First-principles data

r²SCAN+rVV10 predicts that V2O5 (Cc) has a cell volume per atom of 12.8 Å3/atom. When V2O5 (Pmmn) is measured, the volume is 12.65 Å³/atom (diffraction).

DFT (LDA) gives Li4Bi3 (Immm) a cell volume per atom of 21.3 Å3/atom.

DFT-r2SCAN gives HfTa9Nb2C6 (Cm) a cell volume per atom of 14.0 Å3/atom.

DFT-r2SCAN gives half-Heusler LiInSi a cell volume per atom of 20.2 Å3/atom.